Task: estimate the r2SCAN result for a Pt(Rh) center (4-fold site) in MgRh6As4 in P-6m2 (1 out of 18).
Answer: ΔE_sub 0.39 eV

Q: What does optB86b-vdW give for MoSeTe in C2/m?
A: The calculated direct band gap is 0.954 eV.

Task: estimate the PBEsol result for the (11-20) face of ordered Ga0.2Al0.8As0.6Sb0.4 in R3m (6.2 Å slab).
Answer: surface energy 0.69 J/m²

Q: What does optB88-vdW give for the (100) face of ordered Hf0.5Ti0.5MoSi2 in C2/m (18.8 Å slab)?
A: The work function is 4.30 eV.

Q: What does PBEsol give for CaMg2Bi2 in P-3m1?
A: The cell parameter a is 4.735 Å, the cell length c is 7.594 Å, the calculated density is 5.706 g/cm³, the average nearest-neighbour interatomic distance is 2.987 Å and the separation of the closest pair of atoms is 2.915 Å.
As measured, it has a = 4.73, c = 7.68 Å (diffraction) and a density of 5.8 g/cm³ (Al2CaSi2 type, direct density measurement).

Task: estimate the PBEsol result for InGa4P5 in I-4.
Answer: V/N 21.0 Å3/atom

Task: estimate the HSE06@PBE result for the (110) face of SrCaOsH6 in F-43m (5.2 Å slab).
Answer: calculated energy gap 3.15 eV

Task: estimate the optB86b-vdW result for the (100) face of VWSi4 in C2/m (15.7 Å slab).
Answer: calculated energy gap 0.00 eV

Q: What does PBE give for the (100) face of BaS2 in Cmmm (8.6 Å slab)?
A: The average nearest-neighbour interatomic distance is 2.439 Å, the film thickness t from the outermost nuclear positions is 6.324 Å and the separation of the closest pair of atoms is 2.142 Å.

Task: estimate the r2SCAN+D3(BJ) result for an atomically thin sheet of ScCl3 in R-3 (2-layer).
Answer: electron affinity 4.21 eV

Q: What does r2SCAN give for the (010) face of TaVO5 in P21/m (9.3 Å slab)?
A: The average nearest-neighbour interatomic distance is 1.787 Å, the film thickness t from the outermost nuclear positions is 8.532 Å and the separation of the closest pair of atoms is 1.597 Å.

Task: estimate the LDA result for the (11-20) face of ordered Cd0.5Zn0.5Te in P3m1 (8.8 Å slab) (remark: doubtful: it includes the strain energy of another functional's geometry).
Answer: surface energy 0.33 J/m²

Q: What does r2SCAN+rVV10 give for the (110) face of AlSb (13.1 Å slab)?
A: The ionization potential is 5.09 eV.
In the lab, it shows an ionisation energy of 5.22 eV ((110) face).

Q: What does PET-OMAD-S (machine-learned potential) give for an In(Si) center (site 5 of 5) in ordered Si0.5Sn0.5 in Cm (1 out of 15)?
A: The ΔE_sub is 0.27 eV.

Task: estimate the PBE result for Ga4AlAs3Sb2 in Cm.
Answer: cell parameter a 13.91 Å, cell parameter along the b axis 4.199 Å, cell length c 10.27 Å, calculated density 4.927 g/cm³, average nearest-neighbour interatomic distance 2.526 Å and β (conventional cell) 119.6 degrees

Q: What does r2SCAN give for an Ir(Os) center in ThOs2B2 in Fddd (with 12.5% iridium)?
A: The DOS near EF (about ±0.4 eV) is 0.343 states/eV per atom.